DFT results

crystal & symmetry & case & method & theoretical electronic band gap [eV] & observed \\
\hline
SiGe$_{2}$N$_{4}$ & P2$_{1}$/m & - & HSE06 & 4.5 & - \\
Sc$_{4}$BiSe$_{3}$ & Pmmm & +1.2% [010] uniaxial strain & LAK & 0.0 & - \\
TiW$_{2}$CrN$_{4}$ & P$\bar{6}$m2 & - & PBEsol & 0.0 & - \\
Sc$_{2}$Si$_{4}$O$_{11}$ & P$\bar{1}$ & at p = 1.5 GPa & rev-vdW-DF2 & 4.1 & - \\
hexagonal Al$_{4}$SiC$_{4}$ & - & at p = 1.5 GPa & PBEsol & 1.0 & Al4SiC4 (hexagonal wurtzite-type Al4SiC4, P63mc) at ambient pressure: band gap = 2.5 eV (phase modulated spectroscopic ellipsometry) \\
Pd$_{2}$Ni$_{2}$SnGe & C2/m & - & PBEsol & 0.0 & - \\
S & Pnnm & - & r2SCAN+D3(BJ) & 2.4 & S (Fddd): band gap = 2.65 eV (direct) \\
MnAuZn$_{6}$ & P4/mmm & ferromagnetic & r2SCAN & 0.0 & - \\